First-principles data

cubic Rb₃ReH₆ (space group Fm3̄m)
functional: SCAN
net spin moment: 0.20 Bohr magnetons per atom

trigonal V₂RhS₄Se₂ (space group P3m1)
functional: DFT (LDA)
net spin moment: 0.13 Bohr magnetons per atom

tetragonal CrFe₂AuN (space group P4/mmm)
functional: MVS
net spin moment: 1.61 Bohr magnetons per atom

MgCo6GaC2 (space group Fm-3m), +3% uniaxial strain along [111]
functional: BEEF-vdW
net spin moment: 0.11 Bohr magnetons per atom

tetragonal Ba₃SrTi₄O₁₀ (space group I4/mmm)
functional: DFT-HSE06
net spin moment: 0.02 Bohr magnetons per atom

orthorhombic V₂Cr₂Al₅ (space group Immm), biaxial ε∥ = +2%, (001) plane
functional: LDA+SOC
net spin moment: 0.17 Bohr magnetons per atom

monoclinic CrPd₂ (space group P2₁/m), biaxial ε∥ = -1.2%, (001) plane
functional: DFT-PBEsol
net spin moment: 0.00 Bohr magnetons per atom

orthorhombic GdY₂Ag₃In₃ (space group Amm2), biaxial ε∥ = +0.5%, (001) plane
functional: DFT-r2SCAN
net spin moment: 0.80 Bohr magnetons per atom

BaRhSeO6 (space group P312)
functional: DFT-r2SCAN
net spin moment: 0.11 Bohr magnetons per atom

hexagonal UPd₂Al₃ (space group P6/mmm)
functional: HISS
remark: not the ground state
net spin moment: 0.47 Bohr magnetons per atom

cubic FeCo₂Ga (space group Fm3̄m)
functional: DFT-PBEsol
net spin moment: 1.25 Bohr magnetons per atom
experimental value: saturation moment per atom = 1.26 μB

Ti2Ru (space group P-3m1)
functional: DFT-PBEsol
net spin moment: 0.25 Bohr magnetons per atom

Gd3NbO7 (space group C2221), +1.5% shear strain between [010] and [100]
functional: DFT-r2SCAN
net spin moment: 1.91 Bohr magnetons per atom

tetragonal LaMnAl₆ (space group P4/mmm), FM spin arrangement
functional: DFT-PBEsol
net spin moment: 0.31 Bohr magnetons per atom

KIrF6 (space group R-3m)
functional: DFT (LDA)
net spin moment: 0.25 Bohr magnetons per atom

orthorhombic FrKMnF₅ (space group Pmmm), [001], [100] shear strain component = +1.8%
functional: DFT-PBEsol
net spin moment: 0.00 Bohr magnetons per atom

tetragonal MnFe₃PtNi₃ (space group P4̄m2)
functional: DFT-PBEsol
net spin moment: 0.02 Bohr magnetons per atom

monoclinic Fe₆PtPd (space group C2/m), P4/mmm ordered phase
functional: DFT-PBEsol
net spin moment: 2.06 Bohr magnetons per atom

tetragonal SrMnInP (space group P4/nmm)
functional: r²SCAN+rVV10
net spin moment: 1.10 Bohr magnetons per atom

tetragonal distrontium iridium tetroxide (space group I4/mmm)
functional: DFT-r2SCAN
net spin moment: 0.13 Bohr magnetons per atom
experimental value: Sr2IrO4 (I41/acd): saturation moment per atom = 0.02 μB (weak ferromagnetic moment from spin canting, approximate)

tetragonal TiAg₂Pt (space group P4/mmm)
functional: r²SCAN-L
net spin moment: 0.34 Bohr magnetons per atom

hexagonal CePt₂Zn₃ (space group P6/mmm), biaxial ε∥ = -3%, (0001) plane
functional: PBEsol+SOC
net spin moment: 0.01 Bohr magnetons per atom

tetragonal nickel monoxide (space group I4/mmm), FM configuration
functional: PBEsol+U+SOC
net spin moment: 1.00 Bohr magnetons per atom

cubic americium phosphide (space group Fm3̄m)
functional: DFT-PBEsol
net spin moment: 3.00 Bohr magnetons per atom

hexagonal KCoBr₃ (space group P6₃/mmc), FM spin arrangement
functional: DFT-PBEsol
net spin moment: 0.56 Bohr magnetons per atom

orthorhombic IrCo₂GeSi₂ (space group Amm2)
functional: DFT-PBEsol
net spin moment: 0.07 Bohr magnetons per atom

tetragonal Ni₈In (space group I4/mmm), FM spin arrangement
functional: DFT-r2SCAN
net spin moment: 0.47 Bohr magnetons per atom

monoclinic BiCrCl₆ (space group C2), up-up-down magnetic order
functional: LDA+U
net spin moment: 0.12 Bohr magnetons per atom

tetragonal MnFe₄Co₂Pd (space group P4₂/mmc)
functional: DFT-PBEsol
net spin moment: 2.09 Bohr magnetons per atom

triclinic Ni₃As₂O₈ (space group P1̄)
functional: DFT-HSE06
remark: doubtful: two programs disagree under PBEsol
net spin moment: 0.31 Bohr magnetons per atom

tetragonal NaLi₂CrO₄ (space group I4̄2m), under 10 GPa pressure
functional: DFT-HSE06
net spin moment: 0.12 Bohr magnetons per atom

trigonal AgCo₄Ni₃ (space group P3m1), biaxial ε∥ = -2.25%, (0001) plane
functional: AM05
net spin moment: 1.02 Bohr magnetons per atom